Calculated properties

## intermetallic Pd3Ag4(010) surface (space group No. 71), 5.9 Å thick film
r2SCAN results
surface energy: 1.4 J/m²

## Cd5S2Se3(100) surface (space group No. 119), 4.2 Å thick film
r2SCAN results
surface energy: 0.3 J/m²

## Fe2B2O5 (space group No. 2)
PBEsol+DMFT results
largest lasting moment of a d shell in the paramagnet: 3.854 μB
largest instantaneous moment of a d shell: 3.875 μB

## TaNb2W3 (space group P4/mmm), (110) surface, 4.5 Å film
r2SCAN+SOC results
work function: 4.6 eV

## YHf2Zr3N6 (space group C2/m)
r2SCAN results
formation energy: -1.9 eV per atom

## IrCoCuSi (iridium cobalt copper silicide) (space group No. 216), gold incorporated on the copper sublattice, 1 in every 8 substituted
PET-OMAD-S (machine-learned potential) results
substitution energy: 1.6 eV

## In2Al3Sb5 (indium aluminum antimonide) (space group No. 119), (100) face, 8.9 Å thick film
PBEsol results
surface energy: 0.5 J/m²

## GaAlSb2 (gallium aluminum antimonide) (space group No. 21), neutral antisite gallium on the aluminum sublattice (site 1 of 2), relative to the pure elements, supercell of 24 atoms
LDA results
remark: doubtful: it includes the strain energy of another functional's geometry
formation energy: 0.1 eV

## CaH2PbO2Br2 (space group Cm), S substituting for O (3-fold site), 1 in 8
PBEsol results
substitution energy: 3.0 eV

## WMo3Se5Te3 (space group No. 6), iodine incorporated on the tellurium sublattice (site 2 of 3), 1 in every 6 substituted
HSE06+D3(BJ) results
substitution energy: 1.0 eV

## intermetallic ScPtIn2(100) surface (space group No. 139), 4.5 Å thick film
r2SCAN results
remark: doubtful
density of states within about 0.2 eV of the Fermi level: 0.667 states/eV per atom

## AgBSe2 (space group No. 2), 2D sheet, 2L
r2SCAN+rVV10 results
calculated smallest direct gap: 1.679 eV

## ScCuAg4 (space group R3m)
PET-MAD-S 1.6 (machine-learned potential) results
elastic Debye temperature: 253.5 K

## Pb2SeTe(11-20) surface (space group No. 160), 8.7 Å thick film
SOGGA results
calculated smallest direct gap: 1.181 eV
measured: bulk PbSe0.5Te0.5 (alloy, Fm-3m): band gap 0.3 eV (300 K, optical gap)

## Pb3Cd3S5Se (space group No. 1), neutral selenium interstitial, relative to the pure elements, supercell of 24 atoms
r2SCAN+SOC results
remark: doubtful: it includes the strain energy of another functional's geometry
formation energy: 1.6 eV

## intermetallic Co4Pd2Ni (space group No. 160)
PBEsol results
lattice constant a: 2.570 Å
lattice constant c: 43.37 Å
density: 10.19 g/cm³
mean distance to the nearest neighbour: 2.475 Å
shortest distance between two atoms: 2.429 Å

## Pt3TeSe5 (space group No. 8)
rev-vdW-DF2 results
volume: 21 Å³ per atom

## N2S3Cl2, 2D sheet
HISS results
calculated widest gap near the Fermi level: 3.151 eV
calculated gap between filled and empty levels: 3.151 eV

## intermetallic Mn5Ga6 (space group No. 71)
BEEF-vdW results
density of states within about 0.4 eV of the Fermi level: 0.699 states/eV per atom
spin polarisation near the Fermi level: -39.56 %
largest spin moment on one atom: 2.794 μB

## Hf2ZnSi (hafnium zinc silicide), (010)-cut slab, about 9 Å thick, orientation given in the ordered crystal's axes, with mercury in place of the outermost zinc
HSE03 results
work function: 4.3 eV

## Zr2Ni2Sb (zirconium nickel antimonide) (space group No. 127), (100) face, 10.2 Å thick film
PBEsol results
density of states within about 0.2 eV of the Fermi level: 0.670 states/eV per atom

## intermetallic Ba2ZnIn(110) surface (space group No. 225), 14.5 Å thick film
PBEsol+D3(BJ) results
work function: 2.7 eV

## KFeAgF6 (space group C2), neutral F vacancy (site 2 of 3), 27-atom cell
r2SCAN results
calculated gap between filled and empty levels: 0.297 eV

## InAlBP3(11-20) surface (space group No. 156), 9.3 Å thick film
PBEsol results
calculated smallest direct gap: 0.738 eV